Calculated properties

formula & space group & system & experiment & functional & result \\
\hline
HfIrSn & P-62m & - & - & r2SCAN & computed band gap 0.0 eV \\
LaPtCd2 & Cmcm & compare: mixture & - & RPBE & GGA-RPBE atomic volume 24.66 Å^3/atom; formation energy computed using the RPBE functional -0.680 eV/atom \\
Li2BeO2 & Iba2 & - & - & HSE06 & computed minimum direct band gap 8.09 eV; crystallographic density Dx 2.39 g cm⁻³ \\
CsPO2F2 & I41md & - & - & HSE06 & computed band gap 7.0 eV \\
RbRu2P2 & I4/mmm & - & - & r2SCAN & cell volume per atom 21 Å^3/atom \\
SrCu4As2 & R-3m & - & volume 17.08 Å³/atom (diffraction) & PBE & cell volume per atom 17 Å^3/atom \\
Mg2Be2ZrN4 & R-3m & - & - & HSE06 & computed band gap 2.3 eV \\
ordered FeSe0.5S1.5 & Pmn21 & - & - & r2SCAN+rVV10 & crystallographic density Dx 5.64 g cm⁻³; E_compound − E_competing phases 21 meV atom⁻¹; cohesive energy Ec 4.12 eV/atom \\
Pt4AlSi & R-3m & - & - & r2SCAN & crystallographic density Dx 14.78 g cm⁻³; cohesive energy Ec 6.02 eV/atom; DOS(EF) 0.141 per eV per atom \\
NaLiPbO3 & C2/c & - & - & r2SCAN & cell volume per atom 12 Å^3/atom \\
Ba3Fe2RuO9 & P-3m1 & - & - & a learned potential, on a structure that the potential relaxed and DFT didn't & V_MLIP (MLIP-relaxed geometry, not DFT-relaxed) 12.54 Å^3/atom; MLIP formation energy (MLIP-relaxed structure, no DFT relaxation) -2.206 eV/atom; MLIP energy above competing phases (MLIP-relaxed structure, no DFT relaxation) 16 meV atom⁻¹ \\
NaCl-type PaAs & - & - & - & r2SCAN & formation energy per atom -1.2 eV/atom \\
KHgTl & Pnma & - & - & r2SCAN & formation energy per atom -0.2 eV/atom \\
C4S4Cl2 & P1 & - & - & rev-vdW-DF2 & crystallographic density Dx 2.07 g cm⁻³; E_compound − E_competing phases 309 meV atom⁻¹ \\
Si2N3H & Cmc21 & - & - & HSE06 & computed minimum direct band gap 6.77 eV \\
ZrNiH3 & Cmcm & - & - & the RPA on formation and cohesion (on PBE's orbitals) & RPA energy of formation ΔEf -0.40 eV/atom; cohesive energy in the random-phase approximation 3.77 eV/atom \\
CaMn2F6 & Immm & - & - & r2SCAN & crystallographic density Dx 4.03 g cm⁻³; E_compound − E_competing phases 34 meV atom⁻¹; cohesive energy Ec 4.84 eV/atom \\
Ar2LuInF6 & Fm-3m & - & - & r2SCAN & cell volume per atom 16 Å^3/atom \\
elpasolite K2NaRhF6 & Fm-3m & - & - & PBE & bulk modulus 41 GPa \\
Ca4PtAu2Pb & P4/mmm & - & - & r2SCAN & crystallographic density Dx 8.18 g cm⁻³; E_compound − E_competing phases 47 meV atom⁻¹; cohesive energy Ec 3.75 eV/atom; DOS(EF) 0.54 per eV per atom \\
ThNiGe & P63mc & - & - & PBE & crystallographic density Dx 9.96 g cm⁻³; E_compound − E_competing phases -104 meV atom⁻¹; cohesive energy Ec 5.71 eV/atom; DOS(EF) 0.36 per eV per atom \\
TiRuP & P-62m & - & - & r2SCAN & shear modulus μ 109 GPa; E 284 GPa \\
Be2VN3 & P-3m1 & - & - & r2SCAN & formation energy per atom -1.0 eV/atom \\
Nb2Mo2O11 & C2 & - & - & HSE06 & computed minimum direct band gap 3.57 eV \\
CaSO4 & I-42m & - & CaSO4 (Cmcm): cohesive energy 2887.8 kJ/mol (298 K, standard enthalpy of atomisation); CaSO4 (anhydrite, Cmcm): density 2.98 g/cm³ (from specific gravity) & r2SCAN & crystallographic density Dx 3.01 g cm⁻³; cohesive energy Ec 5.10 eV/atom \\
γ-LiFeO2 & I41/amd & - & LiFeO2 (cubic, Fm-3m): density 4.368 g/cm³ (single crystal) & PBE & crystallographic density Dx 4.26 g cm⁻³; E_compound − E_competing phases 98 meV atom⁻¹; cohesive energy Ec 4.76 eV/atom \\
Ac2O2Se & P21/m & - & - & PBE & magnetization M 0.0 μ_B/atom \\
TlCuO3 & R3c & - & - & r2SCAN linear response, mean field & T_N^MFA (linear response) 830 K \\
V3SiB4 & R-3m & - & - & r2SCAN & maximum on-site magnetic moment 0.80 Bohr magnetons; saturation magnetization 0.33 T; abs(P(EF)) 8 %; energy by which FM order is favored over the best competing order 14 meV per magnetic atom \\
Sr2AgO2I & R-3m & - & - & HSE06 & computed band gap 3.8 eV \\
LiBO2 & P21/c & - & - & r2SCAN & shear modulus μ 36 GPa; E 91 GPa \\
Lu3PS3 & Pm-3m & - & - & r2SCAN & cell volume per atom 23 Å^3/atom \\